Calculated properties

Task: estimate the r²SCAN result for TiVCu (P4/nmm).
Answer: atomic volume 14 Å3/atom

Q: What does r²SCAN give for Sr$_{2}$Ru$_{2}$P$_{2}$N (C2/m)?
A: The atomic volume is 19 Å3/atom.

Task: estimate the r²SCAN result for Y$_{4}$Ni$_{3}$RuSi$_{4}$ (P$\bar{4}$m2).
Answer: atomic volume 18 Å3/atom

Task: estimate the r²SCAN result for CaPdZn2Ge (Imm2).
Answer: atomic volume 19 Å3/atom

Q: What does r2SCAN+rVV10 give for Cu$_{2}$MoSe$_{4}$ (I$\bar{4}$2m)?
A: The atomic volume is 23 Å3/atom.

Task: estimate the r2SCAN+rVV10 result for Sr$_{2}$CuAsP (Pmmn).
Answer: atomic volume 25 Å3/atom

Q: What does r²SCAN give for Y$_{3}$Ag$_{5}$Zn$_{6}$ (Immm)?
A: The atomic volume is 19 Å3/atom.

Q: What does r2SCAN+rVV10 give for C$_{11}$H$_{7}$AuIN (P$\bar{1}$)?
A: The atomic volume is 13 Å3/atom.
As measured, it has a volume of 13.35 Å³/atom (296 K, diffraction).